SrMg8Hg3S12 [P1] by r2SCANh → mean atomic volume 24.2 Å³/atom
PbZn12Si5O24 [P1] by r2SCANh → mean atomic volume 12.7 Å³/atom
TiNb3Sn2C2 [P3m1] by r²SCAN → mean atomic volume 15.7 Å³/atom
BaGe7P12 [R-3] by r2SCAN+rVV10 → mean atomic volume 25.4 Å³/atom
Cu2InBSe4 [I-42m] by r²SCAN → mean atomic volume 20.4 Å³/atom
TiTa3C4 [Pm-3m] by r²SCAN → mean atomic volume 10.9 Å³/atom
Ba2Zn3 [Immm] by r2SCAN+rVV10 → mean atomic volume 29.0 Å³/atom
double perovskite Ba2HoSbO6 by r²SCAN → mean atomic volume 14.9 Å³/atom
Hg2SnGeAs4 [I-4] by r2SCAN+rVV10 → mean atomic volume 26.5 Å³/atom
InGeSe [R-3m] by HSE06 → mean atomic volume 29.2 Å³/atom
VBe8Sn3Si4P16 [I-4] by r²SCAN → mean atomic volume 18.0 Å³/atom
NaCaMgFeSi4O12 [C2] by r2SCAN+U → mean atomic volume 10.9 Å³/atom
Nb6Mo5Os [Immm] by r²SCAN → mean atomic volume 16.6 Å³/atom
Zr15GaSi16 [C2] by r²SCAN → mean atomic volume 17.6 Å³/atom
Ca2Ta2O7 [Fd-3m] by HSE06 → mean atomic volume 12.9 Å³/atom; vs lab value: volume = 12.67 Å³/atom (diffraction)
SrRh3Zn2 [P6/mmm] by r²SCAN → mean atomic volume 17.4 Å³/atom
geikielite (MgTiO3) [R-3] by HSEsol → mean atomic volume 10.0 Å³/atom; vs lab value: volume = 10.25 Å³/atom (diffraction)
MgCdZn2O4 [I-42m] by r²SCAN → mean atomic volume 12.8 Å³/atom
Sb3AsTe6 [P21/m] by r²SCAN → mean atomic volume 35.3 Å³/atom
Y7ScIn8Te16 [R-3m] by HSEsol → mean atomic volume 32.2 Å³/atom
chalcopyrite AgInTe2 by HSE06+D3 → mean atomic volume 32.3 Å³/atom; vs lab value: volume = 33.02 Å³/atom (diffraction)
InGeSe3 [P-31m] by HSE06+D3 → mean atomic volume 24.3 Å³/atom
MoAlGe [P3212] by r²SCAN → mean atomic volume 14.9 Å³/atom
Mn2Co4GaGe [R-3m] by r²SCAN → mean atomic volume 11.4 Å³/atom